{"compound": "MgZn3S2Se2", "space_group": "No. 156", "system": "at 4 GPa", "method": "GLLB-SC", "directional harmonic mean hole mass ⟨1/mh*⟩⁻¹ [m_0]": 0.406}
{"compound": "ordered GaAs0.8Sb0.2", "space_group": "No. 44", "system": "+0.5% biaxial strain in the (010) plane", "method": "PBEsol", "first-shell As bond distance (max.) [angstrom]": 2.482, "out-of-plane strain ε⊥ for the (010) orientation [%]": -0.254}
{"compound": "Mg5ZnO6", "space_group": "No. 65", "method": "MACE-MPA-0 (machine-learned potential)", "incompressibility [GPa]": 153}
{"compound": "BaAu5", "space_group": "P6/mmm", "method": "r2SCAN", "ΔHf [eV per atom]": -0.49}
{"compound": "Ba3ZrTi2O9", "space_group": "No. 25", "system": "at 2.5 GPa", "method": "HSEsol", "calculated bandgap [eV]": 3.62}
{"compound": "YHfC4", "space_group": "No. 47", "method": "PBEsol", "atomic volume [Å³/atom]": 10.1}
{"compound": "iron (Fe)", "space_group": "No. 139", "system": "+6.75% shear strain between [100] and [001]", "method": "PBEsol", "density of states within about 0.4 eV of the Fermi energy [states/eV per atom]": 1.310, "maximum site-projected spin moment [Bohr magnetons]": 1.513, "observed": "unstrained Fe (γ (fcc), Fm-3m): ordered moment = 0.7 μB (for Fe, approximate, metastable γ-Fe at low temperature)"}
{"compound": "ordered Si0.5Ge0.5", "space_group": "No. 24", "method": "PET-OMat-S (machine-learned potential)", "incompressibility [GPa]": 72}
{"compound": "L12 MgAg3", "space_group": "Pm-3m", "method": "PBE", "ΔHf [eV per atom]": -0.17}
{"compound": "Ba2SrHf3O9", "space_group": "No. 38", "system": "on the lattice of Ba2SrTi3O9", "method": "r2SCAN", "calculated smallest direct gap [eV]": 4.379}
{"compound": "ordered Sn0.5Ge0.5", "space_group": "No. 166", "method": "PBE", "ΔHf [eV per atom]": 0.10}
{"compound": "PdPb4", "space_group": "Ccce", "system": "-1% uniaxial strain along [010]", "method": "PBEsol", "unit-cell edge length a [angstrom]": 6.690, "lattice constant b [angstrom]": 12.07, "lattice parameter c [angstrom]": 6.640, "volumetric mass density [g/cc]": 11.58, "mean NN distance [angstrom]": 2.866, "shortest bond length from Pd to its first coordination sphere [angstrom]": 2.866}
{"compound": "Ba2Ag2CSe", "space_group": "No. 187", "method": "PBE", "remark": "doubtful", "density of states within about 0.2 eV of the Fermi energy [states/eV per atom]": 0.086}
{"compound": "TiNbAl4", "space_group": "Amm2", "method": "PBE", "atomic volume [Å³/atom]": 16.4}
{"compound": "PbSi6C7", "space_group": "No. 160", "method": "r²SCAN+rVV10", "ΔHf [eV per atom]": 0.03}
{"compound": "caesium hexafluorotitanate (Cs2TiF6)", "space_group": "No. 164", "system": "+1.5% biaxial strain in the (0001) plane, other dimensions held", "method": "PBEsol", "total (electronic + ionic) dielectric constant": 9.8}
{"compound": "hexagonal MnPtGa", "space_group": "No. 194", "system": "no spin", "method": "PBEsol", "density of states within about 0.4 eV of the Fermi energy [states/eV per atom]": 1.807}
{"compound": "thallium(I) iodide (TlI)", "space_group": "No. 225", "method": "r2SCAN", "atomic volume [Å³/atom]": 43.8, "observed": "TlI (Pm-3m): volume = 36.99 Å³/atom (diffraction)"}
{"compound": "Sc2AsN", "space_group": "No. 8", "method": "PBE", "remark": "doubtful: it includes the strain energy of another functional's geometry", "ΔHf [eV per atom]": -1.32}
{"compound": "Hf2WTaO8", "space_group": "No. 65", "system": "-1% biaxial strain in the (001) plane", "method": "SevenNet-l3i5 (machine-learned potential)", "strain-induced change in total energy [meV atom⁻¹]": 2.697, "⟨σ∥⟩ (tension positive) [GPa]": -3.441}
{"compound": "InGaO3", "space_group": "No. 12", "system": "at 16 GPa", "method": "PBEsol", "directional harmonic mean hole mass ⟨1/mh*⟩⁻¹ [m_0]": 1.777}
{"compound": "Si2GeN4", "space_group": "No. 11", "system": "+2.4% biaxial strain in the (100) plane", "method": "HSE06@PBE", "calculated bandgap [eV]": 4.65}
{"compound": "SnGeSb8S14", "space_group": "P2/m", "method": "rev-vdW-DF2", "average distance from the S site to its first coordination shell [angstrom]": 2.792}
{"compound": "face-centered cubic copper", "method": "GFN1-xTB (tight binding)", "Hill-averaged shear modulus GH [GPa]": 18.21, "modulus of elasticity (Hill average) [GPa]": 50.42, "second-order elastic constant C11 [GPa]": 88.00, "second-order elastic constant C12 [GPa]": 64.59, "second-order elastic constant C44 [GPa]": 24.51, "νH": 0.384, "observed": "shear modulus = 45.5 GPa (polycrystal, 291 K, worked, oscillation method), Young's modulus = 123 GPa (fcc), C11 = 168 GPa (fcc, single crystal, 298 K), C12 = 121 GPa (fcc, single crystal, 298 K), C44 = 75.4 GPa (single crystal, 298 K, adiabatic), Poisson's ratio = 0.34 (polycrystal, 295 K)"}
{"compound": "Tl4Ga4SSe7", "space_group": "No. 6", "method": "PET-MAD-S 1.6+D3(BJ) (machine-learned potential)", "remark": "without LO-TO splitting", "highest Γ-point phonon frequency [cm⁻¹]": 277}
{"compound": "ordered Hf0.25Zr0.75C", "space_group": "No. 123", "system": "-1% biaxial strain in the (001) plane", "method": "PET-MAD-S 1.6 (machine-learned potential)", "strain-induced change in total energy [meV atom⁻¹]": 4.276, "⟨σ∥⟩ (tension positive) [GPa]": -5.378}
{"compound": "Au2CuSn3", "space_group": "No. 164", "system": "+0.75% uniaxial strain along [0001]", "method": "PBEsol", "strain averaged over the two transverse directions [%]": -0.229}
{"compound": "hexagonal Ta5Si3", "space_group": "P63/mcm", "method": "PBE", "unit-cell edge length a [angstrom]": 7.525, "lattice parameter c [angstrom]": 5.275, "volumetric mass density [g/cc]": 12.70, "mean NN distance [angstrom]": 2.611, "shortest bond length from Si to its first coordination sphere [angstrom]": 2.603, "first-shell Si bond distance (max.) [angstrom]": 3.070, "observed": "a = 7.459, c = 5.215 Å (hexagonal, stabilized by carbon, nitrogen and boron), density = 13060 kg/m³ (hexagonal)"}
{"compound": "ilmenite-type MnNiO3", "system": "-0.8% biaxial strain in the (0001) plane", "method": "PBEsol", "maximum site-projected spin moment [Bohr magnetons]": 2.421, "observed": "unstrained MnNiO3 (R-3): ordered moment = 2.2 μB (for Mn, neutron diffraction)"}
{"compound": "WMoS3Se", "space_group": "No. 156", "system": "+0.8% biaxial strain in the (0001) plane", "method": "rev-vdW-DF2", "strain-induced change in total energy [meV atom⁻¹]": 2.040, "⟨σ∥⟩ (tension positive) [GPa]": 2.145}
{"compound": "GeSi2O6", "space_group": "No. 21", "system": "at 3 GPa", "method": "PBE", "first-shell Si bond distance (max.) [angstrom]": 1.629, "volume change [%]": -2.569}
{"compound": "Sr2HfZrO6", "space_group": "No. 87", "method": "PBE", "me* [m_0]": 0.67}